Relaxed structures from a DFT study of interstitial Au in SiC (F-43m)

They can include metastable forms and reference structures, such as a clean host or a free molecule. Learned potentials proposed many of the starting structures, and made any amorphous part.

A periodic cell (AuC36Si36, charge +3, net moment 2 μB), relaxed in DD-RSH-CAM with forces of up to 0.10 eV/Å left:
73
Lattice="0 -4.3567 8.7134 8.7134 0 4.3567 -4.3567 8.7134 0" pbc="T T T"
Si -0.014 -0.015 0.229
C 1.118 1.109 1.131
C -1.049 3.286 1.08
Si 2.208 0.008 2.216
Si 0.027 2.223 2.192
Si -2.14 4.375 2.159
Si 2.199 4.363 2.192
Si -0.019 6.534 2.2
C -1.07 1.129 3.244
C 1.104 -1.091 3.286
C 3.291 1.097 3.285
C 1.123 3.283 3.273
C -1.082 5.444 3.28
C 3.279 5.443 3.298
C 1.042 7.585 3.31
Si 0.039 0.055 4.325
Si 0.043 4.367 4.346
Si 4.354 0.009 4.386
Si -2.142 2.188 4.352
Si 2.207 2.194 4.362
Si 6.55 2.2 4.381
Si 4.383 4.355 4.379
Si -2.153 6.549 4.36
Si 2.185 6.531 4.383
C 5.469 1.087 5.444
C -0.994 3.222 5.433
C -3.144 5.257 5.351
C 5.462 5.473 5.44
C 3.273 -1.093 5.467
C 1.135 1.094 5.453
C 3.292 3.276 5.452
C 1.105 5.447 5.457
C 3.258 7.584 5.522
Si 4.38 -2.163 6.529
Si 2.253 0.055 6.541
Si 0.067 2.162 6.548
Si 4.388 2.177 6.508
Si -1.945 4.332 6.506
Si 2.195 4.356 6.526
Au 0.02 -1.826 6.566
Si 6.536 0.017 6.564
Si 4.383 6.529 6.565
C 5.434 -1.079 7.617
C -1.078 1.132 7.633
C 5.499 3.236 7.562
C 1.127 3.284 7.648
C -3.3 3.358 7.59
C 3.278 5.447 7.626
C -1.048 5.462 7.639
C 3.329 1.151 7.656
C 1.324 -0.863 7.851
Si 4.416 4.328 8.516
Si 6.516 -2.176 8.69
Si 4.375 0.007 8.723
Si -2.148 2.196 8.74
Si 2.196 2.197 8.718
Si 0.021 4.358 8.726
Si 2.242 -2.173 8.77
Si 0.019 0.074 8.768
C 7.441 -0.875 9.608
C 5.442 -3.248 9.815
C 3.317 -1.072 9.844
C 5.45 1.126 9.801
C -1.085 3.29 9.808
C 1.132 1.156 9.854
C 3.33 3.361 9.873
Si 4.374 -2.158 10.93
Si 6.522 0.048 10.919
Si 4.359 2.072 10.913
Si 1.983 4.34 10.947
Si 4.376 4.538 10.903
C 5.479 -1.083 11.996
C 7.541 -3.447 12.098
